First-principles data

Calculations on LaYAl2 in Fm-3m with HSE06 hybrid DFT yield a calculated Eg of 0.0 eV.
With AM05, we obtain for MgIn2SnAs4 in Fmm2 a calculated Eg of 0.2 eV.
Calculations on 1T-VS2 (at 4.5 GPa) with SCAN+rVV10 yield a calculated Eg of 0.0 eV.
Calculations on Fr2AgBr6 in Fm-3m with HSE06 hybrid DFT yield a calculated Eg of 0.0 eV.
With HSE06 hybrid DFT, we obtain for MoC in P-6m2 (lattice fixed to that of VC) a calculated Eg of 0.0 eV. Experiment gives unstrained MoC (NaCl type, Fm-3m) a band gap of 0 eV (a metal, no gap).
Calculations on HgFeC4N4S4 in I-4 with PBEsol+DMFT yield a calculated Eg of 1.7 eV.
With r2SCAN50, we obtain for BeCdZn2TeSe3 in Pm a calculated Eg of 3.9 eV.
Calculations on NiGe in C2/m with HSE06 hybrid DFT yield a calculated Eg of 0.0 eV.
With MS-PBEl, we obtain for V2CoSn in Immm a calculated Eg of 0.0 eV.
With vdW-DF2, we obtain for LiSr2CuO4 in P4/mmm (lattice fixed to that of LiSr2AgO4) a calculated Eg of 0.0 eV.
Calculations on Li3TaO4 in I-43m with WC yield a calculated Eg of 4.6 eV. As measured, Li3TaO4 (alloy, Fm-3m) has a band gap of 4.65 eV.
Calculations on Hf6VSb2 in P-62m (at 1.5 GPa) with LAK yield a calculated Eg of 0.0 eV.
With r2SCAN50, we obtain for Ag2ZnCl4 in Aem2 a calculated Eg of 6.1 eV.
Calculations on Y3Fe2B2N3 in I4/mmm (antiferromagnetic order between adjacent (101) planes) with HSE06 hybrid DFT yield a calculated Eg of 0.0 eV.
With HSE06 hybrid DFT, we obtain for Mg3Zn4Si2 in P-62m a calculated Eg of 0.0 eV.
Calculations on C8H8BrNO2 in P21 with HSE06+D3(BJ) yield a calculated Eg of 3.3 eV.
With BEEF-vdW, we obtain for BaSrCa2Zn4Sn4 in C2/m a calculated Eg of 0.0 eV.
With HSE06 hybrid DFT, we obtain for IrAuCd2In2 in P4/mmm a calculated Eg of 0.0 eV.
With HSE06 hybrid DFT, we obtain for SnGe2S4Te2 in Cm a calculated Eg of 0.0 eV.
Calculations on PtNi3 in I4/mmm (without spin polarization) with r2SCAN meta-GGA yield a calculated Eg of 0.0 eV.
With HISS, we obtain for Xe in P63/mmc a calculated Eg of 7.9 eV. As measured, Xe (Fm-3m) has a band gap of 9.3 eV (exciton series limit in absorption and reflection).
Calculations on C4H7BrINTe2 in Cc (-1% uniaxial deformation along [001]) with PBE0-1/3 yield a calculated Eg of 4.0 eV.
With HSE06 hybrid DFT, we obtain for Mg2RuCu in P4/mmm (+3% equibiaxial strain in (110)) a calculated Eg of 0.0 eV.
With r2SCAN meta-GGA, we obtain for Rb2Cu2STe in Amm2 (-1.5% uniaxial deformation along [010]) a calculated Eg of 1.7 eV.
With DD-r2SCANH, we obtain for LaTaO4 in Pbca (+1.2% equibiaxial strain in (001)) a calculated Eg of 5.0 eV.
Calculations on Bi2S2Te in R3m with HSE06+D3(BJ) yield a calculated Eg of 0.9 eV.
Calculations on Ti4S6TeSe in P1 (lattice fixed to that of Mo4S6TeSe) with DFT-LDA yield a calculated Eg of 0.0 eV.
Calculations on Mg2CdZnTe4 in Pm with r2SCAN meta-GGA yield a calculated Eg of 1.8 eV.
With mBEEF, we obtain for Mo2Ni in I4/mcm a calculated Eg of 0.0 eV.
With HSEsol, we obtain for Pb4Sn2S3Te3 in P3m1 a calculated Eg of 0.5 eV.
Calculations on CaYLi2Sn2 in P-3m1 with DFT-LDA yield a calculated Eg of 0.0 eV.
Calculations on ScWN3 in Pmc21 with RS-DDH yield a calculated Eg of 2.0 eV.